{"formula": "Br4Ge", "sg": "#215", "xc": "HSE06@PBE", "theoretical smallest valence-to-conduction band gap at the same k-point [eV]": 3.571}
{"formula": "Ge2Si", "sg": "#31", "xc": "PBE", "mean atomic volume [Å3/atom]": 22.7}
{"formula": "AgInO", "sg": "#12", "xc": "PBE", "mean atomic volume [Å3/atom]": 19.6}
{"formula": "Ir4ScSr", "sg": "#216", "xc": "SevenNet-l3i5 (machine-learned potential)", "remark": "without LO-TO splitting", "highest phonon wavenumber at q = 0 (without LO–TO splitting) [1/cm]": 184}
{"formula": "Cd7S3Se2Te2", "sg": "Imm2", "case": "-1% biaxial strain in the (010) plane", "xc": "PBE+D3(BJ)", "electron effective mass m* [m0]": 0.07}
{"formula": "AgCu2Sn", "sg": "Pm", "case": "+2.4% uniaxial strain along [001]", "xc": "PBE", "N(E) within ~0.2 eV of EF [states/eV per atom]": 0.252, "σ_uniaxial (tensile > 0) [GPa]": 1.028}
{"formula": "ordered Cd0.5Zn0.5S0.5Se0.5", "sg": "#160", "case": "on the lattice of HgZnSSe", "xc": "RPBE", "stiffness matrix element C33 [GPa]": 86.07, "stiffness matrix element C44 [GPa]": 13.55}
{"formula": "ordered PbZr0.5Ti0.5O3", "sg": "#123", "case": "on the lattice of Ba2ZrTiO6", "xc": "PBEsol0", "theoretical band gap [eV]": 3.57}
{"formula": "NbO7Y3", "sg": "#65", "xc": "HSE06@PBE", "theoretical smallest valence-to-conduction band gap at the same k-point [eV]": 4.720}
{"formula": "ordered Cd0.5Zn0.5SnSb2", "sg": "#42", "xc": "PBE", "theoretical density [g/cm³]": 5.453, "avg. NN distance rNN [angstrom]": 2.742}
{"formula": "HfSi4Ta3", "sg": "#25", "xc": "MACE-MPA-0 (machine-learned potential)", "remark": "without LO-TO splitting", "highest phonon wavenumber at q = 0 (without LO–TO splitting) [1/cm]": 344}
{"formula": "orthorhombic F2Sn", "case": "-1% uniaxial strain along [100]", "xc": "rev-vdW-DF2", "mean atomic volume [Å3/atom]": 17.2, "measured": "unstrained F2Sn (P212121): volume 18.11 Å³/atom (diffraction)"}
{"formula": "CGe2Si", "sg": "#187", "case": "at 2 GPa", "xc": "LDA", "mean atomic volume [Å3/atom]": 14.9}
{"formula": "alpha-PbO2-type H2Mg", "case": "started as Pca21", "xc": "PET-OMAD-S (machine-learned potential)", "formation energy [eV per atom]": -0.21, "measured": "H2Mg (rutile type, P42/mnm): formation enthalpy -74.5 kJ/mol (298 K)"}
{"formula": "Al8Co3Cu3Ni2", "sg": "#25", "case": "at 10 GPa", "xc": "PBEsol", "a-axis length [angstrom]": 2.818, "b-axis length [angstrom]": 5.667, "lattice parameter c [angstrom]": 11.35, "theoretical density [g/cm³]": 6.417, "avg. NN distance rNN [angstrom]": 2.426, "shortest center-to-vertex distance in the Ni coordination polyhedron [angstrom]": 2.415}
{"formula": "In2ScAlN4", "sg": "P3m1", "case": "on the lattice of In2GaAlN4", "xc": "vdW-DF-cx", "theoretical band gap [eV]": 0.97}